First-principles data

compound, space group, case, theory, remark, result, experiment
cubic NaSrPbNbO6, F-43m, -, DFT (r2SCAN), -, effective mass of electrons 0.29 m₀, -
rhombohedral CGa4Cl6O, R3m, at p = 1 GPa, rVV10, doubtful, effective mass of electrons 1.40 m₀, -
NiZrGeAs, P4/nmm, -, TM, doubtful: it includes the strain energy of another functional's geometry, formation energy per atom -0.82 eV/atom, -
monoclinic Zr2InSe4, P2/m, -, DFT-PBEsol, -, mean density of states in a window of roughly ±0.2 eV centred on EF 0.348 states/eV per atom, -
rhombohedral KHF2, R-3m, -, SevenNet-0 (machine-learned potential), -, V/N 17.9 Å³ per atom, KHF2 (I4/mcm): volume = 13.68 Å³/atom (diffraction)
CoMnNi4, Pm, -, DFT-PBEsol, -, calculated Eg 0.00 eV, -
rhombohedral V3Mo4, R-3, -, PET-OMAD-S (machine-learned potential), -, formation energy per atom -0.12 eV/atom, -
trigonal Ta2MoSi2C5, P3m1, "P3m1 configuration, 21% heteroatomic pairs", DFT (r2SCAN), -, formation energy per atom 0.04 eV/atom, -